| crystal | space group | expt. | theory | bulk modulus B_0 [GPa] |
|---|---|---|---|---|
| NiAs-type SnCu | P6₃/mmc | - | r2SCAN meta-GGA | 90 |
| Sc₂Te₃ | R3̄c | - | r2SCAN+rVV10 | 54 |
| Tl3GaSb4 | Pm | - | r2SCAN+rVV10 | 30 |
| Os₇ReTh₂B₈ | P1 | - | r2SCAN meta-GGA | 285 |
| Nb₃TaN₄ | P6̄m2 | - | r2SCAN meta-GGA | 339 |
| NiCO₃·5H₂O | P1̄ | - | r2SCAN+rVV10 | 43 |
| Fe₃O₂F₅ | P2₁/c | - | r2SCAN+U | 99 |
| Rh₂Ga₃FeCu₄O₁₁ | P3m1 | - | r2SCAN+U | 184 |
| VTaC₂ | R3̄m | - | r2SCAN meta-GGA | 291 |
| OsAlMnO₆ | P4̄2₁m | - | r2SCAN meta-GGA | 246 |
| Tl3HSe2O8 | C2/m | - | r2SCAN meta-GGA | 30 |
| Ba3Sr4Hf6V2As2O17 | I4/mmm | - | r2SCAN meta-GGA | 142 |
| OsFe | P4/nmm | - | r2SCAN meta-GGA | 238 |
| NbHfS | P4/nmm | - | MS2 | 103 |
| FeSmO₃ | R3c | FeSmO3 (orthorhombic perovskite, Pnma): bulk modulus = 183 GPa (powder, synchrotron XRD in diamond anvil cell) | r2SCAN meta-GGA | 152 |
| GaNi₃Mn₂ | P6₃/mmc | - | r2SCAN meta-GGA | 151 |